Simulation summary

Formula & Space group & Case & Method & Remark & Result & measured \\
\hline
zinc-blende ZnS & F-43m & -0.8% uniaxial strain along [111] & GW (G0W0 from PBEsol) & - & calculated smallest direct gap 3.350 eV & unstrained ZnS (zinc blende, F-43m): band gap 3.7 eV \\
ZB InP & - & +2% biaxial strain in the (110) plane & PBEsol on HSE06 bands + SOC & - & electron mobility at 300 K (mean over directions) 4033 cm²/(V s); electron mobility at 300 K (in the strained plane, on average) 4069 cm²/(V s); electron mobility at 300 K (normal to the strained plane) 3960 cm²/(V s); hole mobility at 300 K (mean over directions) 320.8 cm²/(V s); hole mobility at 300 K (in the strained plane, on average) 129.6 cm²/(V s); hole mobility at 300 K (normal to the strained plane) 703.0 cm²/(V s) & unstrained InP (F-43m): electron mobility 4600 cm²/(V s) (295 K); unstrained InP (zincblende, F-43m): hole mobility 0.015 m²/(V s), or 150 cm²/(V s) (298 K) \\
hafnium titanium nitride (HfTiN$_2$) & P$\bar{6}$m2, No. 187 & - & DFT (PBEsol) & - & density 10.16 g/cm³; mean distance to the nearest neighbour 2.168 Å; lattice constant a 3.031 Å; lattice constant c 5.226 Å; mean distance from the Ti site to its 6 nearest neighbours 2.152 Å & - \\
intermetallic W$_3$Ag & Pm$\bar{3}$m, No. 221 & - & DFT (r2SCAN) & - & volume 15.9 Å³/atom & - \\
hafnium vanadium nitride (HfVN$_2$) & R3m, No. 160 & - & DFT (PBEsol) & - & transverse speed of sound in a polycrystal 2.869 km/s; elastic Debye temperature 413.3 K & - \\
CaAl2Ge2 & P-3m1 & - & MACE-MPA-0 (machine-learned potential) & - & volume 21.8 Å³/atom & volume 21.68 Å³/atom (293 K, diffraction) \\
ZnLiPS$_4$ & I$\bar{4}$, No. 82 & at 4.5 GPa & DFT (PBEsol) & - & lattice constant a 5.483 Å; lattice constant c 8.655 Å; density 2.955 g/cm³; mean distance to the nearest neighbour 2.111 Å; shortest distance from S to its first shell of neighbours 2.039 Å; longest distance from S to its first shell of neighbours 2.305 Å & ZnLiPS4 (I-4) at ambient pressure: a = 5.738, c = 8.914 Å (diffraction) \\
TiTaWAl5 & P4/mmm & - & PET-OMAD-S (machine-learned potential) & - & volume 15.7 Å³/atom & - \\
rock-salt RbF & Fm-3m & at 3 GPa & GW (G0W0 from PBE) & - & calculated smallest direct gap 9.534 eV & RbF (cubic NaCl, Fm-3m) at ambient pressure: band gap 10.0 eV \\
ThCr2Si2-type Fe$_2$BaAs$_2$ & - & - & DFT (r2SCAN) & doubtful: a missing or small moment may come from starting with too little spin, or none & density 6.798 g/cm³; mean distance to the nearest neighbour 2.518 Å; lattice constant a 3.925 Å; lattice constant c 12.65 Å; mean distance from the Fe site to its 4 nearest neighbours 2.296 Å & a = 3.961, c = 13.02 Å (293 K, diffraction) \\
B1 BaSe & - & - & GLLB-SC & - & hole mass (harmonic mean over directions) 0.548 m_e & - \\
MgZnO2 & P3m1 & +0.75% biaxial strain in the (0001) plane & DFT (PBEsol) & - & shear modulus (Hill average) 42.09 GPa; Young's modulus (Hill average) 113.8 GPa; elastic constant C11 196.0 GPa; elastic constant C12 111.0 GPa; elastic constant C13 99.06 GPa & - \\